Calculated properties

HfO2: polar orthorhombic HfO2 with 5 H added, in charge state +1, structure 65dbb6 | Our DFT code (PBEsol) | energy relative to the starting structure -0.33 eV
Ni$_4$Sb (space group C2/m) | r²SCAN (remark: the magnetic order is undecided) | site magnetic moment (max.) 0.36 μB | net magnetization 0.11 T | absolute spin polarisation at the Fermi level 35 % | E(lowest non-FM order) − E(FM) -0.1 meV per magnetic atom
gold monoiodide (space group P4$_2$/ncm) | r2SCAN+rVV10 | average volume per atom 32 Å³/atom; vs experimental value: volume = 32.48 Å³/atom (diffraction)
threefold vacancy beside two Ti in ZrO2 at Δμ(O) = −4 eV | VASP (PBEsol, Makov-Payne) | thermal trap depth of the first electron 1.09 eV | relaxation energy of the first added electron 0.639 eV | first-electron optical trap depth 1.73 eV | U (correlation energy) 0.479 eV | E$_B$ 0.918 eV
Cd MOF-74 with Mg on 3 of six sites and F on its rings | r2SCAN-D4 | PH$_3$ binding strength 79.4 kJ/mol | mass density 1.32 g cm⁻³ | pore limiting diameter 10 angstrom
Cs$_2$SiTe$_3$ (space group C2/m) | r²SCAN | average volume per atom 46 Å³/atom
Cr$_2$IBrCl$_2$ (space group Pm) | r2SCAN+rVV10 | average volume per atom 27 Å³/atom
CsBaInSe3 (space group Cmcm), (010) surface | r2SCAN+rVV10 | γ$_{surf}$ 0.2 J/m^2
10^19.6 cm⁻³ Na-doped SnS from growth at 500 °C and anion share 0 | Our DFT code (r2SCAN) (remark: in holes, at the solubility limit) | common logarithm of the doping limit per cubic centimetre 20.36
LaRhSi$_3$(100) (space group I4mm) | r²SCAN | dissociative adsorption barrier of gas-phase H$_2$ (r2SCAN) 0.00 eV | ΔE‡_diss(H$_2$*, r²SCAN) 0.13 eV | r2SCAN transition-state energy for H$_2$ dissociation -0.17 eV | adsorption energy of the undissociated H$_2$ molecule with the r²SCAN meta-GGA -0.30 eV | dissociative chemisorption energy of H$_2$ with fragments on neighbouring sites at the r²SCAN level -0.44 eV
dilithium tetrachlorozincate (space group Cmmm) | r²SCAN | self-trapping energy for holes 0.81 eV | position of the hole polaron level relative to the valence band edge 2.33 eV
RbLuSe2 (space group P63/mmc) | HSE | calculated direct gap E$_g$^dir 3.61 eV
Zn$_2$Ga$_2$S$_5$ (space group P$\bar{4}$) | r2SCAN+rVV10 | E$_f$ -0.9 eV atom⁻¹
SmTh$_2$N$_2$F$_5$ (space group P3m1) | r²SCAN | average volume per atom 14 Å³/atom
ZrSiS4 (space group P-1) | r2SCAN+rVV10 | net magnetic moment μ 0.0 Bohr magnetons per atom
SiH2Me(OMe), 150 °C | B3LYP-D3(BJ) energies with OrbMol vibrations in transition-state theory | log10 of the selectivity ratio in favor of oxide 4.57
BaInN (space group C2/m) | a learned potential, which relaxed it where DFT didn't | MLIP-optimized volume 25.70 Å³/atom | E$_{form}$ (relaxed and evaluated with an ML potential) -0.466 eV atom⁻¹ | distance to the convex hull for the structure optimised solely with a machine-learnt potential 78 meV/atom
GeH2Me(NMe2), 100 °C | Our DFT code (PBE-D3) | transition-state energy on oxide -0.03 eV | reaction energy on the oxide surface -0.41 eV | log10 of the selectivity ratio in favor of oxide 8.33 | base-10 logarithm of the exposure in Pa·s needed to coat the hole 2.27
zinc-blende gallium(III) phosphide(110) (space group F$\bar{4}$3m) | r2SCAN+rVV10 | ionization energy calculated with the slab's functional 5.54 eV | electron affinity (EA) from the exchange-correlation functional used for the slab 3.73 eV; vs experimental value: ionisation energy = 5.95 eV ((110) face), electron affinity = 3.45 eV (single crystal, (110) face, cleaved surface, approximate preliminary value, photoemission)
TiC/1.2 nm HfO$_2$/0.4 nm SiO$_2$ (O plane: 3 C, contact plane: 2 Hf + 2 Ta) | GGA-PBEsol | work of separation per unit area 9.19 J/m^2
half-Heusler TiRhSb(111) | r2SCAN+rVV10 (remark: may be polar) | γ$_{surf}$ 2.0 J/m^2
Ca$_4$Co$_2$Al$_4$Si$_9$(01$\bar{1}$2) (space group P$\bar{3}$m1), ISPIN = 1 | r²SCAN | γ$_{surf}$ 1.1 J/m^2
GaSe, doped with 10^16.6 cm⁻³ Zn and 10^16 cm⁻³ O, grown at 575 °C with anion share 1 | Our DFT code (r2SCAN) | log₁₀ of the free-hole density n$_h$ in cm⁻³ 16.32 | supersaturation of the dopant -0.167 eV
LiCo$_2$O$_4$ (space group P2/m) | r2SCAN+U | average volume per atom 9 Å³/atom